Computed values

compound	space group	case	theory	volume [A^3/atom]	experimental value
In$_2$Ga$_2$P$_2$BiSb	P3m1	superlattice with 1/1 periodicity	LDA	27	-
cubic Ag$_2$O	-	-	r²SCAN	18	volume = 17.98 Å³/atom (diffraction)
Bi$_2$Pt$_2$LuDy	P$\bar{4}$m2	superlattice with 1/1 periodicity	PBE	25	-
CoNiSSe	P3m1	1 + 1 superlattice	PBEsol	13	-